Crystal & Symmetry & Theory & Remark & Result & observed \\
\hline
tetragonal Cs$_2$PbCl$_2$F$_4$ & I4/mmm, No. 139 & r2SCAN+rVV10 & - & signed distance to the hull of all other phases (positive above) 29 meV atom⁻¹ & - \\
tetragonal Fe$_2$BeB$_2$ & P4/mbm, No. 127 & r2SCAN meta-GGA & - & magnetic moment per atom 0.00 μB/atom & - \\
rhombohedral Na$_2$YCo$_3$O$_8$ & R$\bar{3}$m, No. 166 & r2SCAN meta-GGA & - & mass density 4.68 g/cm^3; signed distance to the hull of all other phases (positive above) 144 meV atom⁻¹; cohesive energy E$_c$ 4.82 eV per atom; density of states at the Fermi energy 0.25 per eV per atom & - \\
KBiS2 & R-3m & r2SCAN+rVV10 & - & cell volume per atom 26.8 Å^3/atom & volume 27.18 Å³/atom (293 K, diffraction) \\
monoclinic CaNi(SeO$_3$)$_2$ & C2/c, No. 15 & r2SCAN+U & - & cell volume per atom 14.8 Å^3/atom & - \\
CrCl3 & P63/mcm & r2SCAN+rVV10 & - & mass density 2.83 g/cm^3; signed distance to the hull of all other phases (positive above) 42 meV atom⁻¹; cohesive energy E$_c$ 3.47 eV per atom & CrCl3 (phase not stated): density 2.8 g/cm³, cohesive energy 3.19 eV per atom (heats of formation) \\
RbHoO2 & R-3m & r2SCAN meta-GGA & 4f moments left out & magnetic moment per atom 0.00 μB/atom & - \\
L12 TmPt$_3$ & - & r2SCAN meta-GGA & - & cell volume per atom 16.7 Å^3/atom & volume 16.48 Å³/atom (diffraction) \\